Simulation summary

Formula; Space group; Case; Method; Remark; Result; expt.
FrRb2TaO4; I-42m; -; PBEsol; without LO-TO splitting; maximum zone-center phonon frequency (no LO-TO splitting) 817 cm^-1; -
WC-type NbN; -; at 2.5 GPa; r2SCAN; -; "C33 825.7 GPa; C44 232.8 GPa; polycrystalline Poisson's ratio ν (Hill average) 0.225; longitudinal wave velocity of the polycrystalline aggregate 8.896 km/s; speed of sound (shear waves, polycrystal) 5.302 km/s; Debye temperature derived from elastic moduli 791.1 K"; "NbN (hexagonal epsilon-NbN, P63/mmc) at ambient pressure: Poisson's ratio = 0.272 (ceramic, 300 K, ultrasonic interferometry), longitudinal speed of sound = 8.77 km/s (ceramic, 300 K, ultrasonic interferometry), transverse speed of sound = 4.91 km/s (ceramic, 300 K, ultrasonic interferometry); NbN (phase not stated) at ambient pressure: Debye temperature = 309 K"
Na2SnGeCl6; R3; -1% uniaxial strain along [1-100]; r2SCAN; -; "lowest ω_opt(Γ) (< 0 if imaginary) 41.59 cm^-1; average high-frequency dielectric constant 2.829; n_avg (long-wavelength limit, mean over directions) 1.682"; -
SnGeHfO6; P312; -; revPBE0; -; bulk elastic modulus 211 GPa; -
CsBrF2; R-3m; -1.5% biaxial strain in the (0001) plane; MACE-MPA-0 (machine-learned potential); -; "total energy per atom referenced to zero strain 0.561 meV atom⁻¹; ⟨σ∥⟩ (tension positive) -0.267 GPa"; -
Cd2SO; P-4m2; -; r2SCAN; doubtful: the cell and its end members may not have kept one structure; ΔH_mix relative to CdS (F-43m) and CdO (F-43m) 56.40 meV atom⁻¹; -
WMoS4; P-6m2; -3% uniaxial strain along [11-20], other dimensions held; GFN1-xTB (tight binding); doubtful: it relaxed to a cell whose proportions differ from the given one's by over 8%; theoretical VBM–CBM gap 1.25 eV; unstrained WMoS4 (alloy, P63/mmc): band gap = 1.4 eV (photoluminescence at ambient conditions)
BeCN2; I-42d; at 12 GPa; GW (G0W0@PBEsol); -; theoretical minimum vertical band gap 6.513 eV; -
FeCo4Ga3; P4/mmm; -; PBEsol; -; "C13 173.7 GPa; C33 252.7 GPa; C44 127.9 GPa; largest single-site spin moment (m_max) 2.810 μ_B; polycrystalline Poisson's ratio ν (Hill average) 0.320; longitudinal wave velocity of the polycrystalline aggregate 5.859 km/s"; -
BeCdHgS3; Cm; -; DD-r2SCANH; -; theoretical VBM–CBM gap 2.17 eV; -
CaBi2S4; Cmcm; -; PET-OMat-S (machine-learned potential); -; bulk elastic modulus 56 GPa; -
ScHBrI; R3m; -; rev-vdW-DF2; -; mean atomic volume 21.4 A^3/atom; -